| Crystal | Symmetry | System | Functional | Result | experiment |
|---|---|---|---|---|---|
| H\|Si1Ge2Si1\|CH3 at +1.9% strain with 21×10¹² electrons per cm² | - | - | Quantum ESPRESSO (PBE, charged gate) | energy-gap Stark shift -27 meV; applied gate bias 2.56 V; capacitance-equivalent thickness t_CET 1.74 nm | - |
| layer of silicon 20 nm thick, doped with 7×10²⁰ cm⁻³ phosphorus on a substrate with 1×10¹⁸ cm⁻³ indium and annealed at 1250 °C for 0.06 s | - | - | VASP (LDA) | R_sh 125 Ω/sq; active dopant conc. (surface) 42.7 10¹⁹ cm⁻³ | - |
| Cd2GeI6 | R-3m | (01-15) surface | optB86b-vdW | surface energy σ 0.25 J m-2 | - |
| SrAl2GeO6 | C2/c | - | r2SCAN meta-GGA | volume per atom 11.5 A^3/atom | - |
| K2ThC6 | C2/c | - | r2SCAN+rVV10 | calculated bandgap 0.37 eV | - |
| ZrIrCuSn | F-43m | - | r2SCANh | volume per atom 16.8 A^3/atom | - |
| NbVC2 | R-3m | - | r2SCAN meta-GGA | ΔH_f -0.54 eV/atom | - |
| PaAlSi2 | P-3m1 | - | r2SCAN meta-GGA | crystal density 6.77 g/cm^3; E_hull (compound itself excluded from the hull) 55 meV/atom; cohesive energy 5.16 eV/atom; DOS at the Fermi level 0.91 per eV per atom | - |
| Hf5Pt19 | P-62m | (21-30) surface | r2SCAN meta-GGA | surface energy σ 2.08 J m-2 | - |
| BaAgP | P63/mmc | - | DFT (PBE) | volume per atom 26.5 A^3/atom | volume 25.76 Å³/atom (diffraction) |
| RbIn3Br4 | P-1 | (001) surface | r2SCAN+rVV10 | ionisation energy 5.05 eV | - |
| Na3CaTaO5 | P-1 | - | G0W0@r2SCAN | minimum direct G0W0 band gap (r2SCAN starting point) 7.04 eV; difference between the direct and fundamental band gaps (G0W0 from r2SCAN) 0.02 eV | - |